{"compound": "IrPdSi2", "space_group": "P21/m, No. 11", "method": "PBEsol", "density [g cm⁻³]": 10.22, "mean NN distance [Å]": 2.411, "cell length a [Å]": 5.436, "b [Å]": 3.499, "lattice constant c [Å]": 6.060, "lattice angle β of the conventional cell [°]": 90.61}
{"compound": "Al6As", "space_group": "R-3m, No. 166", "method": "BLYP", "V/N [Å³/atom]": 27}
{"compound": "PdCoOTe", "space_group": "R3m, No. 160", "method": "PBEsol", "formation energy from the elements [eV/atom]": -0.2}
{"compound": "ordered ZnS0.625Se0.375", "space_group": "P3m1, No. 156", "method": "PBE+D3(BJ)", "formation energy from the elements [eV/atom]": -0.8}
{"compound": "6H-SiC", "system": "P63mc before relaxation", "method": "non-SCC DFTB (tight binding)", "C44 [GPa]": 167.8, "measured": "C44 168 GPa (6H, single crystal, 298 K, mixed polytype specimen, predominantly 6H)"}
{"compound": "GaNi2Al", "space_group": "Fm-3m", "method": "WC", "formation energy from the elements [eV/atom]": -0.5}
{"compound": "Ni2PBr", "space_group": "P3m1", "method": "PBE", "formation energy from the elements [eV/atom]": 0.0}
{"compound": "BaTiO3", "space_group": "Amm2, No. 38", "system": "(100) in-plane biaxial strain of +2.4%", "method": "SevenNet-l3i5 (machine-learned potential)", "strain energy E_s [meV/atom]": 4.515, "mean in-plane stress σ_∥ (positive = tensile) [GPa]": 2.046}
{"compound": "Co2NiSi6", "space_group": "I4/mmm, No. 139", "system": "[100] axis strained uniaxially by +2%", "method": "GFN1-xTB (tight binding)", "lowest q = 0 optical phonon frequency ν_opt (minus sign if imaginary) [cm⁻¹]": -28.45}
{"compound": "PbGe7", "space_group": "P3m1, No. 156", "method": "optB86b-vdW", "calculated bandgap energy [eV]": 0.0}
{"compound": "CsCu2F3", "space_group": "Cmcm, No. 63", "method": "WC", "lowest q = 0 optical phonon frequency ν_opt (minus sign if imaginary) [cm⁻¹]": -29.34}
{"compound": "Hf8O13", "space_group": "R-3, No. 148", "system": "(10-10) in-plane biaxial strain of -0.8%", "method": "PBE0@PBE", "calculated min. direct gap [eV]": 2.001}
{"compound": "LiCoF4", "space_group": "P21/c", "system": "+2% uniaxial strain along [100]", "method": "PBE", "remark": "not the ground state", "largest single-site spin moment (m_max) [Bohr magnetons]": 3.115, "strain energy E_s [meV/atom]": 0.496, "axial stress under uniaxial loading (tensile positive) [GPa]": 1.075, "measured": "unstrained LiCoF4 (P21/c): ordered moment 3.62 μB (for Co, 2 K, neutron powder diffraction)"}
{"compound": "W3HfSe5Te3", "space_group": "Pm, No. 6", "method": "PET-MAD-S 1.6 (machine-learned potential)", "remark": "doubtful: it includes the strain energy of another functional's geometry", "formation energy from the elements [eV/atom]": -0.5}
{"compound": "Tl2SnCl6", "space_group": "Fm-3m, No. 225", "method": "PBE", "remark": "doubtful", "orientationally averaged effective hole mass (harmonic average) [m₀]": 1.820}
{"compound": "ordered Sn0.5Si0.5O2", "space_group": "Ima2, No. 46", "method": "rigid-ion Morse (force field)", "remark": "without LO-TO splitting", "highest optical phonon frequency at Γ [cm⁻¹]": 999}